## MgHfN2 [I41/amd]
r2SCANh results
calculated least direct gap: 1.81 eV
density: 8.62 g/cm³
energy above competing phases: -169 meV/atom

## Li2Si2O5 [Ccc2]
HSE06 results
calculated least direct gap: 7.28 eV

## Fe7Ga [I4/mmm]
r²SCAN results
density: 8.07 g/cm³
energy above competing phases: 3 meV/atom
cohesive energy: 4.50 eV/atom
states at Fermi level: 0.52 per eV per atom

## Ag3PS4 [Pmn21]
derived from r2SCAN and from the RPA on formation and cohesion (on r2SCAN's orbitals) results
excess of the RPA's formation energy over the functional's: 0.036 eV per atom

## BiPtMg [F-43m]
r²SCAN results
net magnetic moment: 0.0 μB/atom

## TiPdGe [P-62m]
r²SCAN results
net magnetic moment: 0.0 μB/atom

## Zn3MoZr4 [P4/mmm]
r²SCAN results
net magnetic moment: 0.0 μB/atom

## MgY6Si2S14 [P3]
r²SCAN results
formation energy: -1.9 eV/atom

## Ti2GeN [P63/mmc]
r2SCAN+DMFT at 600 K with a fixed double counting, paramagnetic results
paramagnet's gap by DMFT: 0.0 eV
mass enhancement by DMFT: 1.16
electronic heat capacity coefficient γ by DMFT, per formula unit: 5.3 mJ/(mol K²)
largest instantaneous local moment along one axis by DMFT: 1.54 μB
paramagnet's largest lasting local moment along one axis by DMFT: 0.05 μB

## Ti4As3 [I-43d]
r²SCAN results
formation energy: -1.0 eV/atom

## FeGe3 [Cmce]
r²SCAN results
density: 7.01 g/cm³
energy above competing phases: 208 meV/atom
cohesive energy: 3.89 eV/atom
states at Fermi level: 0.38 per eV per atom

## antiperovskite RhFe3N
r²SCAN results
largest atomic moment: 2.74 μB
magnetisation: 1.98 T
size of the spin polarisation at Fermi level: 78 %
lead of parallel spins over the best other order: 116 meV per magnetic atom
experiment: saturation moment per atom 1.66 μB (powder, saturation magnetisation)